Simulation summary

Calculations on TaVO5 [Pmn21] (+1.6% biaxial strain in the (010) plane) with PBE0+D3(BJ) yield a calculated minimum direct energy gap of 3.995 eV. Calculations on Li₃Bi [No. 194] with GW (G0W0@PBE) yield a calculated minimum direct energy gap of 1.574 eV. Calculations on CdSe [F-43m] (on the lattice of CdS) with GW (G0W0@PBEsol) yield a calculated minimum direct energy gap of 1.493 eV. Experimentally, unstrained CdSe (zincblende, F-43m) has a band gap of 1.7 eV (300 K). With r2SCAN, we obtain for Hf5S2Se8 [P3m1] a calculated minimum direct energy gap of 1.475 eV. With PBEsol, we obtain for Li₂GaAlO₄ [No. 12] (under biaxial strain of +3% in the (001) plane) a calculated minimum direct energy gap of 4.402 eV. Calculations on BaSrTiSnO₆ [No. 216] with GW (G0W0@PBE) yield a calculated minimum direct energy gap of 5.068 eV. With r2SCAN, we obtain for Sc4In3YN8 [Pm] (+1.6% biaxial strain in the (001) plane, other dimensions held) a calculated minimum direct energy gap of 1.472 eV. Calculations on ordered InAs₀.₂₅P₀.₇₅ [No. 215] with PBE yield a calculated minimum direct energy gap of 0.177 eV. With GW (G0W0@PBE), we obtain for ordered In₀.₅Ga₀.₅P [No. 115] a calculated minimum direct energy gap of 1.377 eV. In experiments on In0.5Ga0.5P (alloy, F-43m), the band gap is 1.9 eV (298 K, direct, disordered, lattice-matched to GaAs, spectroscopic ellipsometry). With HSE06@PBE, we obtain for Ga₂AlPAs₂ [No. 156] (under biaxial strain of -1% in the (0001) plane) a calculated minimum direct energy gap of 1.649 eV. With HSE06@PBE, we obtain for ordered In₀.₇₅Ga₀.₂₅Se [No. 156] ((0001) plane strained biaxially by -3%, remaining dimensions unchanged) a calculated minimum direct energy gap of 1.469 eV. With HSE06, we obtain for Y2HfTiO7 [Cm] (+1% biaxial strain in the (100) plane) a calculated minimum direct energy gap of 6.029 eV. Calculations on anatase-type ZrO₂ [No. 141] ((110) plane strained biaxially by -3%, remaining dimensions unchanged) with HSE06 yield a calculated minimum direct energy gap of 5.866 eV. In the lab, unstrained ZrO2 (monoclinic, P21/c) shows a smallest direct gap of 5.3 eV (electron energy loss spectroscopy). With PBE0, we obtain for YCuTe₂ [No. 156] a calculated minimum direct energy gap of 2.720 eV. With PBEsol, we obtain for zincblende Si₀.₅Ge₀.₅ a calculated minimum direct energy gap of 1.575 eV. Calculations on Si₂COS [No. 9] (uniaxial strain ∥ [010]: -2.4%, transverse dimensions constant) with PBE yield a calculated minimum direct energy gap of 2.883 eV. With AM05, we obtain for ordered Sn₀.₇₅Si₀.₂₅O₂ [No. 47] a calculated minimum direct energy gap of 0.821 eV. With PBEsol, we obtain for KI [No. 221] a calculated minimum direct energy gap of 3.685 eV. Experiment gives KI (Fm-3m) a band gap of 6.17 eV. With HSE06@PBE, we obtain for Cs₂TaNbO₆ [No. 25] ((001) plane strained biaxially by -3.6%, remaining dimensions unchanged) a calculated minimum direct energy gap of 4.297 eV. With r2SCAN, we obtain for Na4B2O5 [C2/c] (-1% biaxial strain in the (100) plane) a calculated minimum direct energy gap of 4.396 eV. Calculations on SiO₂ [No. 180] with WC yield a calculated minimum direct energy gap of 5.773 eV. Experimentally, SiO2 (P42/mnm) has an optical gap of 8.75 eV (single crystal, 290 K, optical absorption threshold). With PBE0, we obtain for Cu₂ZnSnSe₄ [No. 121] a calculated minimum direct energy gap of 1.261 eV. In the lab, Cu2ZnSnSe4 (tetragonal, I-4) shows a band gap of 1.0 eV. With HSE06@PBE, we obtain for NaLiAs2F12 [R-3m] (at 4.5 GPa) a calculated minimum direct energy gap of 7.529 eV. With HSE06+D3(BJ), we obtain for MgCd₂HgTe₄ [No. 8] a calculated minimum direct energy gap of 1.520 eV. With HSE06@PBE, we obtain for a sheet of MoSeTe (+3.6% biaxial strain in its plane) a calculated minimum direct energy gap of 1.347 eV. Calculations on GaAl2As3 [P3m1] with WC yield a calculated minimum direct energy gap of 1.046 eV. Calculations on Mg2SSe [P-4m2] (+3.6% biaxial strain in the (001) plane) with LDA yield a calculated minimum direct energy gap of 2.615 eV. With PBE+D3(BJ), we obtain for Sn₃S₅Se [No. 8] (remark: doubtful: the k-points may have missed a band edge, or a crossing of bands) a calculated minimum direct energy gap of 1.093 eV. Calculations on GeSi₂N₄ [No. 9] (under biaxial strain of +1% in the (010) plane) with HSE06@PBE yield a calculated minimum direct energy gap of 4.542 eV. With PBE, we obtain for Pb₂AlNbO₆ [No. 123] (under biaxial strain of +3.6% in the (110) plane) a calculated minimum direct energy gap of 1.123 eV. With GW (G0W0@PBE), we obtain for ordered GaSe₀.₇₅S₀.₂₅ [No. 156] a calculated minimum direct energy gap of 1.923 eV. Calculations on Tl₄Ga₄S₃Se₅ [No. 156] with PBE0 yield a calculated minimum direct energy gap of 1.294 eV.